compound & space group & system & theory & remark & result & lab value \\
\hline
β-TeO3 & - & under 10 GPa & PBE+D3(BJ) & without LO-TO splitting & maximum zone-center phonon frequency (no LO-TO splitting) 700 cm-1 & - \\
monoclinic PbCdS2 & Cm & - & rev-vdW-DF2 & - & mean bond length between the S site and its 5 nearest neighbours 2.831 Å & - \\
rhombohedral ordered AlAs0.5Sb0.5 & R3m & (0001)-plane biaxial strain: +1.5% & DFT (LDA) & - & εzz (z normal to the (0001) plane) -0.812 % & - \\
Si2GeSn & R3m & -3.6% biaxial strain in the (0001) plane, other dimensions held & DFT-PBEsol & - & mean NN distance 2.396 Å; d_min(Sn–first shell) 2.515 Å; largest Sn–ligand distance in the first coordination shell 2.548 Å & - \\
B1 InN & - & - & GFN1-xTB (tight binding) & - & volume per atom 14.4 Å³/atom & InN (P63mc): volume 15.39 Å³/atom (diffraction) \\
CoNi3Sn4 & R3 & - & BLYP & - & formation enthalpy 0.18 eV atom⁻¹ & - \\
trigonal ZrSSe & P3m1 & - & optB88-vdW & - & VRH shear modulus G 25.05 GPa; Hill Young's modulus EH 61.53 GPa; single-crystal elastic constant C11 124.7 GPa; single-crystal elastic constant C12 26.65 GPa; single-crystal elastic constant C13 10.97 GPa & - \\
monoclinic Cd3In2GeO8 & Cm & under uniaxial strain of -3% in the [100] direction, other dimensions fixed & DFT-PBE & - & average electron effective mass 0.17 m0 & - \\
Ga5AlP4As2 & P3m1 & +1.6% uniaxial strain along [11-20] & WC & doubtful: the result may have an error that comes from the set-up or the analysis & average electron effective mass 0.23 m0 & - \\
triclinic ordered Zr0.25Ti0.75O2 & P1 & (001)-plane biaxial strain: +0.5% & GFN1-xTB (tight binding) & doubtful: it relaxed to a cell whose proportions differ from the given one's by over 8% & average electron effective mass 2.55 m0 & - \\
Pb2GeSe3 & P3m1 & P3m1 order with 33% unlike pairs & DFT-PBEsol & - & volume per atom 26.0 Å³/atom & - \\
monoclinic ordered Hf0.25Ti0.75O2 & C2/m & uniaxial [010] strain of -3% & DFT-PBEsol & - & computed bandgap 2.00 eV & - \\
PdCl2 & Pnnm & on the lattice of CrCl2 & DFT (LDA) & - & mean NN distance 2.357 Å; mean bond length between the Pd site and its 6 nearest neighbours 2.407 Å & - \\
orthorhombic Th2CoN3 & Immm & - & DFT-r2SCAN & - & D_calc 11.11 g/cc; mean NN distance 2.133 Å; length of lattice vector a 3.544 Å; b-axis lattice constant 3.799 Å; length of lattice vector c 12.55 Å; mean bond length between the Co site and its 4 nearest neighbours 1.982 Å & - \\
tetragonal CsKZnSe2 & P-4m2 & - & HSE06@PBE & - & computed bandgap 1.63 eV & - \\
Mg2Cl3Br & P3m1 & - & DFT (LDA) & - & volume per atom 21.8 Å³/atom & - \\